## SrCaCdBr6 [P-31c]
r2SCAN+rVV10 results
average volume per atom: 32.6 A^3/atom

## AuPd₁₄Fe [Amm2]
r2SCAN meta-GGA results
average volume per atom: 15.0 A^3/atom

## Th₂CeCa₃P₆ [C2/m]
r2SCAN+rVV10 results
average volume per atom: 25.1 A^3/atom

## KBrCl2 [P21/c]
r2SCAN+rVV10 results
average volume per atom: 29.1 A^3/atom

## RhMg₆Sb₂ [P6̄2m]
r2SCAN meta-GGA results
average volume per atom: 21.7 A^3/atom

## Cd(VO)2(PO4)2 [P21/c]
r2SCAN+U results
average volume per atom: 11.8 A^3/atom
experiment: volume 11.81 Å³/atom (diffraction)

## ZnPd₄Sc₃ [R3̄m]
r2SCAN meta-GGA results
average volume per atom: 16.8 A^3/atom

## HfPSe [P4/nmm]
r2SCAN+rVV10 results
average volume per atom: 19.3 A^3/atom

## Gd₄CeP₅ [C2/m]
r2SCAN meta-GGA results
average volume per atom: 24.0 A^3/atom

## Rh₂PtZnO₆ [Cmmm]
r2SCAN meta-GGA results
average volume per atom: 11.0 A^3/atom

## Cu₄PtPd₅ [P4/mmm]
r2SCAN meta-GGA results
average volume per atom: 13.6 A^3/atom

## UCs₂I₅Cl [I4mm]
r2SCAN+U results
average volume per atom: 47.2 A^3/atom

## AlPt₃Sr₂Ge₄ [P4̄m2]
r2SCAN meta-GGA results
average volume per atom: 19.8 A^3/atom

## YScTe3 [P21/m]
r2SCAN+rVV10 results
average volume per atom: 32.5 A^3/atom

## IrPdNa₂F₈ [P1̄]
r2SCAN meta-GGA results
average volume per atom: 14.0 A^3/atom

## BaYS2F [P4/mmm]
r2SCAN+rVV10 results
average volume per atom: 24.6 A^3/atom

## Zn₄Au₂Sr [P4₂/mnm]
r2SCAN meta-GGA results
average volume per atom: 18.7 A^3/atom

## SnRb₂O₂S [Cmcm]
r2SCAN meta-GGA results
average volume per atom: 22.5 A^3/atom

## Ru₄MnV₅ [P4/mmm]
r2SCAN meta-GGA results
average volume per atom: 13.4 A^3/atom

## La₂SbS [P3̄m1]
r2SCAN+rVV10 results
average volume per atom: 29.8 A^3/atom

## Gd2YMg3AuGa2 [Amm2]
r2SCAN meta-GGA results
average volume per atom: 22.8 A^3/atom

## Ba3CrPu2O9 [P-3m1]
r2SCAN meta-GGA results
average volume per atom: 15.1 A^3/atom

## SbP₂O₇ [P2₁]
r2SCAN meta-GGA results
average volume per atom: 14.1 A^3/atom
experiment: SbP2O7 (P21/c): volume 13.17 Å³/atom (diffraction)

## BiPtCa₂ [P4/mmm]
r2SCAN+rVV10 results
average volume per atom: 25.0 A^3/atom

## monoclinic tungsten(IV) oxide
r2SCAN+U results
average volume per atom: 11.4 A^3/atom
experiment: volume 11.09 Å³/atom (diffraction)

## SnAg₃Br₂F₆ [C2/m]
r2SCAN meta-GGA results
average volume per atom: 17.9 A^3/atom

## Sc₂CaS₃ [P3̄m1]
r2SCAN meta-GGA results
average volume per atom: 19.2 A^3/atom

## Pd₃NbHf₄ [P4/mmm]
r2SCAN meta-GGA results
average volume per atom: 18.5 A^3/atom

## MnZn₄Te₅ [I4̄]
r2SCAN+rVV10 results
average volume per atom: 28.7 A^3/atom

## SrAgAl2Si [Imm2]
r2SCAN meta-GGA results
average volume per atom: 20.8 A^3/atom

## Tl₂HgSe₂O₆ [R3̄m]
r2SCAN meta-GGA results
average volume per atom: 17.4 A^3/atom

## Rb2Sr2NpO6 [C2/m]
r2SCAN+U results
average volume per atom: 20.0 A^3/atom